InGa3Se4Te4 (P1) | PET-MAD-S 1.6+D3(BJ) (machine-learned potential) | Voigt–Reuss–Hill shear modulus 16.92 GPa | VRH-averaged elastic modulus E 43.27 GPa | frequency of the highest optical mode at Γ in the computed cell 242.2 cm⁻¹ | Poisson's ratio (Hill) 0.279 | longitudinal sound velocity vl (polycrystalline) 3.110 km/s | shear sound speed (polycrystalline) 1.722 km/s
B1 indium monoselenide, Ca_{In}, on 1 of 16 sublattice sites | HISS | N(E) within ~0.4 eV of EF 0.356 states/eV per atom
La2Au6Al (P-3m1), (11-20) surface, 6.3 Å film | DFT-r2SCAN | E_surf 0.94 J/m2
tetragonal Pt8Te (platinum telluride) (I4/mmm, tetragonal), (001) surface, slab thickness = 5.9 Å | mBEEF | N(E) within ~0.2 eV of EF 0.999 states/eV per atom
trigonal SrMg2P2 (strontium magnesium phosphide) (P-3m1, trigonal), (11-20) surface, slab thickness = 12.8 Å | DFT-r2SCAN | calculated minimum direct band gap 2.107 eV
3R-lithium titanium disulfide | DFT-PBEsol | N(E) within ~0.4 eV of EF 0.500 states/eV per atom
wurtzite-stannite CZGS (Pmn21, orthorhombic) | RS-DDH | calculated widest band gap in the vicinity of the Fermi level 1.655 eV | calculated HOMO-LUMO gap 1.655 eV [experiment: band gap = 2.0 eV (orthorhombic)]
intermetallic Ba2MgAu, film, in (110) orientation,, ~8 Å thick, indexed on the ordered crystal's axes, outermost Au replaced by Ni | DFT-r2SCAN | WF 2.31 eV
trigonal Cd5S4Se2Zn (P3m1, trigonal) | DFT-r2SCAN | unit cell dimension a 4.155 Å | c 20.52 Å
tetragonal MnCoTe2 (manganese cobalt telluride) (P-4m2, tetragonal), ultrathin sheet, 1-layer slab | r²SCAN+rVV10 (remark: doubtful) | spin polarisation in the vicinity of the Fermi level 22.50 %
tetragonal lanthanum vanadate, K_{V}, on 1 of 6 sublattice sites | DD-PBE0 (remark: doubtful) | calculated widest band gap in the vicinity of the Fermi level 3.307 eV [experiment: undoped LaVO4 (monoclinic monazite, P21/c): band gap = 3.4 eV (powder, 300 K, diffuse reflectance)]
orthorhombic Hf3Ti2C5 (hafnium titanium carbide) (Immm, orthorhombic), (010) surface, slab thickness = 4.5 Å | DFT-r2SCAN (remark: doubtful) | WF 3.17 eV
tetragonal intermetallic HfRh4Zn2Ga (P4/mmm, tetragonal) | DFT-PBEsol | N(E) within ~0.4 eV of EF 0.242 states/eV per atom
cubic intermetallic ScRhCuAl(110) surface (F-43m, cubic), slab thickness = 10.9 Å | DFT-HSE06 | N(E) within ~0.2 eV of EF 0.469 states/eV per atom
monoclinic InSnO2 (indium tin oxide) (C2/m, monoclinic) | DFT-r2SCAN | unit cell dimension a 5.676 Å | b 3.276 Å | c 7.040 Å | density 6.993 g/cm³ | mean nearest-neighbour (NN) spacing 2.214 Å | mean separation ⟨d⟩ between tin and its 2 closest neighbors 2.292 Å
Zr4GaSi (P4/mcc), (101) surface, 6.2 Å film | DFT-r2SCAN | N(E) within ~0.2 eV of EF 0.911 states/eV per atom
cubic tantalum metal (Im-3m, cubic), Y_{Ta}, with 1.85% yttrium | MS-PBEl | N(E) within ~0.4 eV of EF 1.295 states/eV per atom
cubic intermetallic AgAu3In4Sn4 (P-43m, cubic) | MACE-MPA-0 (machine-learned potential) | shear sound speed (polycrystalline) 1.325 km/s | Debye temperature derived from elastic moduli 151.1 K
hexagonal intermetallic BaCuBi (P63/mmc, hexagonal), Ge_{Bi}, on 1 of 8 sublattice sites | optB88-vdW | energy of substitution 0.51 eV
orthorhombic intermetallic Ru2AgCu3 (Amm2, orthorhombic) | DFT-PBEsol | compression modulus 198 GPa
Zr2Ti2NbN5 (R3m) | MGGAC | N(E) within ~0.4 eV of EF 0.389 states/eV per atom
rhombohedral Ta8CuN9 (tantalum copper nitride) (R3m, rhombohedral), intermediate pair configuration | DFT-HSE06 (remark: doubtful: it includes the strain energy of another functional's geometry) | pair association energy (negative favors association) 0.425 eV
hexagonal Sc3FeIn3Ge2 (scandium iron indium germanide) (P-62m, hexagonal), (10-10) surface, slab thickness = 6.1 Å | DFT-HSE06 | total magnetic moment per atom 0.25 Bohr magnetons per atom
hexagonal Ca2Pd3Sb (calcium palladium antimonide) (P63/mmc, hexagonal), Sn_{Sb}, on 1 of 6 sublattice sites | DFT-r2SCAN | unit cell dimension a 5.644 Å | c 8.744 Å | mean dopant–neighbour distance over the 6 closest atoms 2.721 Å | ΔV/V (per-atom volumes) 0.103 %
trigonal CaCu6Sb4 (calcium copper antimonide) (P3, trigonal), Ca_{Sb}^{0} (9-fold site), 33-atom cell, chemical potentials of the pure elements | DFT-HSE06 (remark: doubtful: it includes the strain energy of another functional's geometry) | E_f -1.19 eV
PbSe (P63/mmc), (10-10) surface, 14.6 Å film | r²SCAN+rVV10 | EA 4.25 eV [experiment: PbSe (Fm-3m): electron affinity = 4.2 eV]
tetragonal Ag2GeMgO4(100) surface (I-4, tetragonal), slab thickness = 7.5 Å | DFT-PBEsol | calculated Eg 0.81 eV
tetragonal intermetallic NbRh (P4/mmm, tetragonal), Co_{Nb}, on 1 of 16 sublattice sites | DFT-r2SCAN (remark: doubtful) | energy of substitution 0.29 eV
Na2FeBr4 (Cmmm), Cl substituting for Br (5-fold site), 12.5% Cl | DFT-r2SCAN | total spin magnetic moment of the cell 8 Bohr magnetons | maximum local spin moment 3.633 Bohr magnetons
trigonal BaMo2O6 (barium molybdenum oxide) (P-31m, trigonal) | DFT-HSE06 (remark: doubtful: the average over energy may be far from the value at the Fermi level itself, and can even change the other way) | N(E) within ~0.4 eV of EF 0.203 states/eV per atom
tetragonal LiZn2GaSe4 (lithium zinc gallium selenide) (I-42m, tetragonal), Al_{Ga}, on 1 of 4 sublattice sites | MACE-MPA-0 (machine-learned potential) | energy of substitution -0.67 eV
Co2Ni2GeSi3 (Fmm2), (110) surface, 8.8 Å film | DFT-r2SCAN (remark: doubtful) | WF 4.85 eV